Simulation summary

Task: estimate the r2SCAN+D3(BJ)-ATM+SOC result for BaRh2GaAs [I4mm].
Answer: volume 21.0 Å³ per atom

Task: estimate the DFT (r2SCAN) result for CsNa2LaCl6 [R3].
Answer: volume 30.7 Å³ per atom

Task: estimate the r2SCAN+rVV10 result for Nb5Re [P4/mmm].
Answer: volume 17.2 Å³ per atom

Q: What does BLYP give for cesium peroxide [Immm, No. 71]?
A: The volume is 29.1 Å³ per atom.
Experiment gives it a volume of 26.11 Å³/atom (diffraction).

Q: What does hybrid DFT (HSE06) give for α-LiGaO2 [R-3m]?
A: The volume is 8.8 Å³ per atom.
In experiments on LiGaO2 (Pna21), the volume is 10.75 Å³/atom (diffraction).

Q: What does DFT (r2SCAN) give for baddeleyite-type lutetium oxyfluoride?
A: The volume is 13.3 Å³ per atom.

Task: estimate the r2SCAN+SOC result for AlMo5 [Cmmm, No. 65].
Answer: volume 15.5 Å³ per atom

Task: estimate the MACE-MPA-0 (machine-learned potential) result for In3BN3P [P3m1] (-1% biaxial strain in the (11-20) plane).
Answer: volume 15.3 Å³ per atom